Q: What does DFT (PBE) give for Ba$_{2}$ZrHfO$_{6}$ (P4/mmm, #123)?
A: The incompressibility is 154 GPa.

Task: estimate the DFT (PBEsol) result for LiPt$_{7}$ (Fm$\bar{3}$m, #225).
Answer: incompressibility 272 GPa

Task: estimate the SevenNet-0 (machine-learned potential) result for SnSi9 (I-4).
Answer: incompressibility 79 GPa

Experimentally, W (Im-3m) has a bulk modulus of 323 GPa (bcc).
Q: What does DFT (PBE) give for body-centered cubic W?
A: The incompressibility is 305 GPa.

Q: What does MACE-MPA-0+D3(BJ) (machine-learned potential) give for Ca$_{2}$TiSnO$_{6}$ (Fm$\bar{3}$m, #225)?
A: The incompressibility is 175 GPa.

Task: estimate the DFT-LDA result for CdHgTe$_{2}$ (P3m1, #156).
Answer: incompressibility 45 GPa

Task: estimate the SevenNet-0 (machine-learned potential) result for Hf2N2Se (P-3m1) (on the lattice of Hf2N2S).
Answer: incompressibility 205 GPa

When ZrO2 (ZrO2 type, 7-coordinated, P21/c) is measured, the bulk modulus is 210 GPa.
Q: What does r2SCAN meta-GGA give for anatase-type ZrO$_{2}$?
A: The incompressibility is 186 GPa.

Experimentally, Yb (Fm-3m) has a bulk modulus of 13.5 GPa (300 K).
Q: What does PET-OMat-S (machine-learned potential) give for Yb (Fm-3m)?
A: The incompressibility is 45 GPa.

Q: What does DFT (PBEsol) give for PbSi$_{4}$C$_{5}$ (I$\bar{4}$, #82)?
A: The incompressibility is 194 GPa.

In the lab, NiSi (P213) shows a bulk modulus of 161 GPa (powder, diamond anvil cell XRD at room temperature).
Task: estimate the MACE-MPA-0 (machine-learned potential) result for epsilon-FeSi-type NiSi.
Answer: incompressibility 188 GPa

Measurements on unstrained GaSb (zincblende, F-43m) find a bulk modulus of 57 GPa.
Task: estimate the DFT (PBEsol) result for GaSb (F$\bar{4}$3m, #216) (on the lattice of InSb).
Answer: incompressibility 17 GPa